formula	symmetry	system	method	result	lab value
titanium nitride	-	at 7.5 GPa	WC	density of states within about 0.2 eV of the Fermi level 0.393 states/eV per atom; mean Fermi velocity 7.455 10⁵ m/s	-
TaSiC2	R3m, #160	-	DFT (r2SCAN)	density of states within about 0.2 eV of the Fermi level 0.359 states/eV per atom; mean Fermi velocity 3.818 10⁵ m/s; Drude plasma energy (mean over directions) 3.786 eV; Drude plasma energy (in the basal plane) 3.816 eV; Drude plasma energy (along c) 3.725 eV; resistivity times mean free path, ρλ (mean over directions) 15.78 10⁻¹⁶ Ω m²	-
nickel disilicide	Fm-3m, #225	at 20 GPa	DFT (PBE)	density of states within about 0.2 eV of the Fermi level 0.284 states/eV per atom; mean Fermi velocity 6.117 10⁵ m/s	-
intermetallic Pt2Cu3	P-3m1, #164	-	DFT-LDA	density of states within about 0.2 eV of the Fermi level 0.913 states/eV per atom	-
Cu3Au-type Cu3Pd	-	+1.6% biaxial strain in the (001) plane	DFT (PBEsol)	density of states within about 0.2 eV of the Fermi level 0.375 states/eV per atom; Drude plasma energy (mean over directions) 6.952 eV; Drude plasma energy (in the basal plane) 6.865 eV; Drude plasma energy (along c) 7.123 eV; resistivity times mean free path, ρλ (mean over directions) 8.297 10⁻¹⁶ Ω m²; resistivity times mean free path, ρλ (in the basal plane) 8.454 10⁻¹⁶ Ω m²	-
D022 tantalum trialuminide	-	-	DFT (PBEsol)	density of states within about 0.2 eV of the Fermi level 0.157 states/eV per atom; mean Fermi velocity 3.501 10⁵ m/s; shear modulus (Hill average) 109.6 GPa; Young's modulus (Hill average) 260.4 GPa; elastic constant C11 260.1 GPa; elastic constant C12 102.6 GPa	-
AlB2-type yttrium diboride	-	-1% uniaxial strain along [11-20]	DFT (PBEsol)	density of states within about 0.2 eV of the Fermi level 0.335 states/eV per atom; mean Fermi velocity 5.987 10⁵ m/s; Drude plasma energy (mean over directions) 5.286 eV; resistivity times mean free path, ρλ (mean over directions) 11.16 10⁻¹⁶ Ω m²; energy relative to the unstrained cell 1.349 meV/atom; uniaxial stress, positive in tension -3.696 GPa	-
body-centered cubic lithium metal	-	at 2 GPa	DFT (PBEsol)	density of states within about 0.2 eV of the Fermi level 0.469 states/eV per atom; mean Fermi velocity 8.224 10⁵ m/s; shear modulus (Hill average) 4.22 GPa; Young's modulus (Hill average) 11.83 GPa; elastic constant C11 20.66 GPa; elastic constant C12 19.66 GPa	Li (Im-3m) at ambient pressure: C12 11.4 GPa (300 K); Li (bcc, Im-3m) at ambient pressure: shear modulus 4.3 GPa, Young's modulus 11.7 GPa; Li (cubic, Im-3m) at ambient pressure: C11 13.5 GPa (single crystal, 298 K, adiabatic)
W2GeSi	P-6m2, #187	-	DFT (PBEsol)	density of states within about 0.2 eV of the Fermi level 0.326 states/eV per atom; mean Fermi velocity 4.553 10⁵ m/s; shear modulus (Hill average) 116.4 GPa; Young's modulus (Hill average) 297.7 GPa; elastic constant C11 298.5 GPa; elastic constant C12 139.9 GPa	-
TiNbN2	P-3m1	-	DFT (r2SCAN)	density of states within about 0.2 eV of the Fermi level 0.350 states/eV per atom; shear modulus (Hill average) 166.5 GPa; Young's modulus (Hill average) 423.8 GPa; elastic constant C11 590.0 GPa; elastic constant C12 192.2 GPa; elastic constant C13 143.1 GPa	-
fluorite-type platinum dialuminide	-	+2.4% biaxial strain in the (110) plane, other dimensions held	DFT (r2SCAN)	density of states within about 0.2 eV of the Fermi level 0.386 states/eV per atom; mean Fermi velocity 10.17 10⁵ m/s; Drude plasma energy (mean over directions) 8.004 eV; resistivity times mean free path, ρλ (mean over directions) 8.406 10⁻¹⁶ Ω m²; energy relative to the unstrained cell 18.29 meV/atom; mean in-plane stress, positive in tension 6.715 GPa	-
B2 CoAl	Pm-3m	-	WC	density of states within about 0.2 eV of the Fermi level 0.410 states/eV per atom	-
rutile iridium oxide	-	+1.2% biaxial strain in the (001) plane	DFT-LDA	density of states within about 0.2 eV of the Fermi level 0.484 states/eV per atom	-
CsCl-type RuZr	-	at 2 GPa	DFT (PBE)	density of states within about 0.2 eV of the Fermi level 0.312 states/eV per atom; mean Fermi velocity 6.700 10⁵ m/s; Drude plasma energy (mean over directions) 4.764 eV; resistivity times mean free path, ρλ (mean over directions) 16.68 10⁻¹⁶ Ω m²	-
TiW2	I4/mmm	-	r2SCAN+rVV10	density of states within about 0.2 eV of the Fermi level 0.932 states/eV per atom; mean Fermi velocity 4.368 10⁵ m/s	-
TiTc	Pm-3m	-	DFT (PBEsol)	density of states within about 0.2 eV of the Fermi level 0.806 states/eV per atom; mean Fermi velocity 6.130 10⁵ m/s; shear modulus (Hill average) 84.11 GPa; Young's modulus (Hill average) 224.0 GPa; elastic constant C11 381.3 GPa; elastic constant C12 141.7 GPa	-
Heusler AlCu2Zr	Fm-3m, #225	-	PW91	density of states within about 0.2 eV of the Fermi level 0.324 states/eV per atom; mean Fermi velocity 6.985 10⁵ m/s	-
zirconium niobium carbide (ZrNbC)	R3m, #160	-	DFT-LDA	density of states within about 0.2 eV of the Fermi level 0.669 states/eV per atom; mean Fermi velocity 3.817 10⁵ m/s	-
Au2PdSn	P-6m2	-	DFT (PBE)	density of states within about 0.2 eV of the Fermi level 0.481 states/eV per atom; mean Fermi velocity 6.720 10⁵ m/s	-
silicon-II	-	-	DFT (r2SCAN)	density of states within about 0.2 eV of the Fermi level 0.329 states/eV per atom; mean Fermi velocity 13.14 10⁵ m/s; energy relative to the diamond structure 435.6 meV/atom	-
vanadium molybdenum nitride (VMoN2)	P-6m2, #187	-	r2SCAN+SOC	density of states within about 0.2 eV of the Fermi level 0.529 states/eV per atom	-
intermetallic AuGa2	Fm-3m, #225	at 10 GPa	DFT (PBE)	density of states within about 0.2 eV of the Fermi level 0.270 states/eV per atom; mean Fermi velocity 11.66 10⁵ m/s	-
molybdenum palladium silicide (MoPdSi2)	P4/mmm, #123	-	DFT (PBEsol)	density of states within about 0.2 eV of the Fermi level 0.546 states/eV per atom; mean Fermi velocity 3.928 10⁵ m/s; shear modulus (Hill average) 35.17 GPa; Young's modulus (Hill average) 99.64 GPa; elastic constant C11 260.9 GPa; elastic constant C12 198.7 GPa	-
AlB2-type zirconium diboride	-	-	DFT (PBEsol)	density of states within about 0.2 eV of the Fermi level 0.098 states/eV per atom; shear modulus (Hill average) 244.1 GPa; Young's modulus (Hill average) 552.6 GPa; elastic constant C11 589.4 GPa; elastic constant C12 54.43 GPa; elastic constant C13 128.7 GPa	shear modulus 221 GPa, Young's modulus 503 GPa (hexagonal), C11 567.8 GPa (single crystal, 300 K), C12 57 GPa (hexagonal), C13 120.5 GPa (single crystal, 300 K)